First-principles data

At the DFT (r2SCAN) level, Ti3C2Si (P63/mmc, No. 194) (under 3 GPa pressure) shows an atomic volume of 11.8 Å³/atom. Experimentally, Ti3C2Si (P63/mmc) at ambient pressure has a volume of 12.06 Å³/atom (diffraction). At the CAM-B3LYP level, MgAu2SiSe4 (I-42m, No. 121) shows an atomic volume of 25.1 Å³/atom. According to PET-OMat-S (machine-learned potential), HfCoSi (Pnma, No. 62) (+1.2% equibiaxial strain in (001)) has an atomic volume of 14.6 Å³/atom. At the LAK level, Au2CuSn (Fm-3m) shows an atomic volume of 19.1 Å³/atom. According to DFT (r2SCAN), Mn2Ga5 (P4/mbm, No. 127) (-1.5% equibiaxial strain in (001)) has an atomic volume of 14.5 Å³/atom. Measurements on unstrained Mn2Ga5 (P4/mbm) find a volume of 15.19 Å³/atom (293 K, diffraction). According to DFT (r2SCAN), Sc3InGa2N6 (Amm2, No. 38) has an atomic volume of 11.1 Å³/atom. According to hybrid DFT (HSE06), SrTaNO2 (Ima2, No. 46) (-4.5% equibiaxial strain in (001)) has an atomic volume of 12.7 Å³/atom. According to hybrid DFT (HSE06), Ta5Mn4Fe (P4/mmm, No. 123) has an atomic volume of 14.2 Å³/atom. At the DFT (r2SCAN) level, Sr4ZnCdPb4O2S12 (P-4) shows an atomic volume of 26.4 Å³/atom. At the vdW-DF-C09 level, ZnNbF6 (Fm-3m) (-1.5% biaxial strain in the (001) plane) shows an atomic volume of 15.3 Å³/atom. According to DFT (LDA), In2Cu2BiSb (P-4m2, No. 115) (under 2 GPa pressure) has an atomic volume of 21.3 Å³/atom. At the DFT (r2SCAN) level, RuRhCo2Al4 (I4/mmm, No. 139) (+1.5% equibiaxial strain in (001)) shows an atomic volume of 12.5 Å³/atom. According to r²SCAN+D3(BJ), N (Immm, No. 71) has an atomic volume of 19.9 Å³/atom. At the rigid-ion Morse (force field) level, Mg2SiO4 (P-3m1, No. 164) (-0.8% equibiaxial strain in (0001)) shows an atomic volume of 10.6 Å³/atom. As measured, unstrained Mg2SiO4 (Pnma) has a volume of 10.37 Å³/atom (295 K, diffraction). According to DFT (PBEsol), CdBr2 (I-42d, No. 122) has an atomic volume of 34.1 Å³/atom. At the PET-OMat-S+D3(BJ) (machine-learned potential) level, C18H10F3NO6S4 (P-1, No. 2) (under 3 GPa pressure) shows an atomic volume of 10.1 Å³/atom. As measured, C18H10F3NO6S4 (P-1) at ambient pressure has a volume of 11.74 Å³/atom (300 K, diffraction).